{"formula": "demicheleite-(Cl) (BiSCl)", "sg": "Pnma", "xc": "r2SCAN+D3", "volume [Å³/atom]": 26, "measured": "volume 25.33 Å³/atom (diffraction)"}
{"formula": "Nb3Ir", "sg": "Pm-3n", "xc": "BLYP", "volume [Å³/atom]": 18, "measured": "volume 16.89 Å³/atom (diffraction)"}
{"formula": "Gd(NO3)(OH)2", "sg": "P21", "xc": "PBE+D3", "volume [Å³/atom]": 10, "measured": "volume 10.11 Å³/atom (296 K, diffraction)"}
{"formula": "GdCd4O(BO3)3", "sg": "Cm", "xc": "r2SCANh", "volume [Å³/atom]": 12, "measured": "volume 12.04 Å³/atom (293 K, diffraction)"}
{"formula": "Cs2In2(Te4O10)(TeO3)2", "sg": "P-1", "xc": "r2SCAN0", "volume [Å³/atom]": 18, "measured": "volume 17.95 Å³/atom (298 K, diffraction)"}
{"formula": "NaSc(SeO3)2", "sg": "Pnma", "xc": "r2SCAN0", "volume [Å³/atom]": 14, "measured": "volume 14.24 Å³/atom (298 K, diffraction)"}
{"formula": "CsCl-type HfRu", "xc": "revPBE", "volume [Å³/atom]": 17, "measured": "volume 16.77 Å³/atom (diffraction)"}
{"formula": "bowieite (rhodium sesquisulfide)", "xc": "vdW-DF3-opt2", "volume [Å³/atom]": 16, "measured": "volume 15.54 Å³/atom (diffraction)"}
{"formula": "sodium sulphite", "sg": "P-3", "xc": "rVV10", "volume [Å³/atom]": 13, "measured": "volume 13.10 Å³/atom (diffraction)"}
{"formula": "mercury indium selenide", "sg": "I-4", "xc": "PBE+D3", "volume [Å³/atom]": 28, "measured": "volume 28.00 Å³/atom (diffraction)"}
{"formula": "antimony(III) fluoride", "sg": "Ama2", "xc": "HSE06", "volume [Å³/atom]": 18, "measured": "volume 16.76 Å³/atom (diffraction)"}
{"formula": "lithium hydroxide", "sg": "P4/nmm", "xc": "r2SCAN", "volume [Å³/atom]": 9, "measured": "volume 9.08 Å³/atom (diffraction)"}
{"formula": "Sm2Ti2O5S2", "sg": "I4/mmm", "xc": "revTPSS", "volume [Å³/atom]": 15, "measured": "volume 15.22 Å³/atom (diffraction)"}
{"formula": "RbInS2", "sg": "C2/c", "xc": "vdW-DF-cx", "volume [Å³/atom]": 30, "measured": "volume 29.33 Å³/atom (diffraction)"}
{"formula": "Na2MoO4", "sg": "Fd-3m", "xc": "HSE06", "volume [Å³/atom]": 14, "measured": "volume 13.50 Å³/atom (298 K, diffraction)"}
{"formula": "ThCr2Si2-type BaPd2As2", "xc": "PBE+D3", "volume [Å³/atom]": 21}
{"formula": "perovskite potassium nickel trifluoride", "xc": "optB86b-vdW", "volume [Å³/atom]": 13}
{"formula": "manganese sulphate", "sg": "Cmcm", "xc": "BEEF-vdW", "volume [Å³/atom]": 13, "measured": "volume 12.09 Å³/atom (diffraction)"}
{"formula": "α-disodium tetraborate", "xc": "HSE06", "volume [Å³/atom]": 12, "measured": "volume 10.13 Å³/atom (diffraction)"}
{"formula": "zinc-blende InAs", "sg": "F-43m", "xc": "r2SCAN+D3", "volume [Å³/atom]": 28, "measured": "volume 27.79 Å³/atom (diffraction)"}
{"formula": "ZrI3", "sg": "Pmmn", "xc": "r2SCAN+rVV10", "volume [Å³/atom]": 38, "measured": "ZrI3 (P63/mcm): volume 37.78 Å³/atom (diffraction)"}
{"formula": "delafossite palladium cobaltate", "sg": "R-3m", "xc": "revPBE", "volume [Å³/atom]": 11}
{"formula": "Bi3(TeO6)(BO3)", "sg": "P63", "xc": "r2SCAN+rVV10", "volume [Å³/atom]": 14, "measured": "volume 13.97 Å³/atom (293 K, diffraction)"}
{"formula": "orthorhombic barium orthosilicate", "xc": "rVV10", "volume [Å³/atom]": 16, "measured": "volume 15.84 Å³/atom (diffraction)"}